Q: What does PET-MAD-S 1.6 (machine-learned potential) give for cubic RhRuZrMg (space group P4̄3m, no. 215)?
A: The V/N is 16.1 Å3/atom.

Task: estimate the GGA-PBEsol result for rhombohedral TlOsBr₆ (space group R3̄m, no. 166).
Answer: V/N 29.7 Å3/atom

Q: What does r²SCAN give for orthorhombic WAs (space group Cmcm, no. 63) (+1.5% (001) biaxial strain)?
A: The V/N is 16.1 Å3/atom.

Task: estimate the GGA-PBEsol result for FeZrF6 (space group P4/mmm) (P4/mmm order with 33% unlike pairs).
Answer: V/N 16.8 Å3/atom

Q: What does r²SCAN give for tetragonal Cd₂Au₂ScY (space group P4/mmm, no. 123)?
A: The V/N is 21.0 Å3/atom.

Q: What does SCAN+rVV10 give for monoclinic MoAl (space group C2/m, no. 12)?
A: The V/N is 15.1 Å3/atom.

Q: What does PET-OMAD-S (machine-learned potential) give for tetragonal TaTi₄C₅ (space group I4/m, no. 87) (at 10 GPa)?
A: The V/N is 9.8 Å3/atom.

Task: estimate the GGA-PBEsol result for orthorhombic SnHf₃O₈ (space group Cmmm, no. 65).
Answer: V/N 10.8 Å3/atom

Task: estimate the PET-OMat-S (machine-learned potential) result for Mg2HgZnS4 (space group Cm) (-1.5% biaxial strain in the (010) plane).
Answer: V/N 22.8 Å3/atom

Q: What does SOGGA give for tetragonal Au₈Rh (space group I4/mmm, no. 139) (uniaxially strained by -1.5% along [001])?
A: The V/N is 16.3 Å3/atom.

Q: What does r²SCAN give for monoclinic BiBaO₃ (space group C2/m, no. 12) (at 12 GPa)?
A: The V/N is 15.2 Å3/atom.
In the lab, BiBaO3 (C2/m) at ambient pressure shows a volume of 16.42 Å³/atom (diffraction).

Task: estimate the PET-OMat-S (machine-learned potential) result for In3GaAs4 (space group I4/mmm).
Answer: V/N 22.9 Å3/atom